First-principles data

Task: estimate the MACE-MPA-0 (machine-learned potential) result for H-phase Ti2AlN ([1-100] axis strained uniaxially by +1%) (remark: without LO-TO splitting).
Answer: maximum zone-center phonon frequency (no LO-TO splitting) 511 cm-1

Q: What does DFT (PBEsol) give for IrNiSi4 (#123)?
A: The bulk modulus K is 181 GPa.

Task: estimate the DFT (r2SCAN) result for GeSi3 (#122) (remark: without LO-TO splitting).
Answer: maximum zone-center phonon frequency (no LO-TO splitting) 501 cm-1
In experiments on Si0.75Ge0.25 (diamond-type random alloy, Fd-3m), the highest zone-centre phonon is 502 cm⁻¹ (film, 300 K, Raman scattering).

Q: What does optB88-vdW give for La2GeMoO8 (I-4) (+2.4% biaxial strain in the (001) plane)?
A: The calculated bandgap is 2.52 eV.

Task: estimate the DFT (PBEsol) result for WAlO4 (#12) (strained +1.5% in shear between [100] and [010]).
Answer: lowest zone-center optical phonon frequency (negative if imaginary) 155.3 cm-1

Task: estimate the DFT (r2SCAN) result for Rh2Cu (#139) (using the Au2Cu cell parameters).
Answer: ρ_ph(300 K) in the ab plane 30.06 micro-ohm cm, c-axis ρ_e-ph at 300 K 41.00 micro-ohm cm, λ 0.710 and electronic MFP λ_e (T = 300 K) 2.683 nm

Q: What does DFT (r2SCAN) give for Ti4Zr4BiSb3 (#38)?
A: The average distance from Sb to its 9 nearest neighbors is 2.954 angstrom.

Q: What does hybrid DFT (HSE06) give for Ir ([111] axis strained uniaxially by -0.75%)?
A: The calculated bandgap is 0.00 eV.
Measurements on unstrained Ir (Fm-3m) find a band gap of 0 eV (a metal, no gap).

Task: estimate the PET-MAD-S 1.6+D3(BJ) (machine-learned potential) result for CdZn4S4Te (#160).
Answer: V/N 22.0 Å³ per atom

Task: estimate the hybrid DFT (HSE06) result for InB3P2As2 (#38).
Answer: lowest zone-center optical phonon frequency (negative if imaginary) 58.53 cm-1

Q: What does PBEsol+SOC give for SrGa2H2 (P-3m1)?
A: The calculated bandgap is 0.00 eV.

Q: What does DFT (r2SCAN) give for Fe3Ni3SbAs2 (P-62m) (remark: not the ground state; doubtful: the cell and its end members may not have kept one structure)?
A: The mixing energy relative to FeNiAs and FeNiSb in the P-62m structure is 6.043 meV/atom.

Task: estimate the DFT (PBEsol) result for Cs2Au2ZnHgTe4 (#21).
Answer: average electron effective mass 0.27 m0

Q: What does DFT (r2SCAN) give for Cu5AuIn2 (#139)?
A: The heat of formation is 0.00 eV/atom.

Task: estimate the HISS result for CsBaBr3 (I4/mcm).
Answer: lowest zone-center optical phonon frequency (negative if imaginary) -27.26 cm-1

Task: estimate the DFT (PBEsol) result for La2P (#58).
Answer: average DOS within approximately ±0.2 eV of the Fermi level 1.172 states/eV per atom, polycrystalline shear modulus in the Voigt-Reuss-Hill approximation 14.67 GPa, Young's modulus (Voigt–Reuss–Hill average) 38.73 GPa, orientationally averaged unscreened plasma frequency 2.687 eV, direction-averaged ρλ 19.27 10⁻¹⁶ Ω m² and ν_H 0.320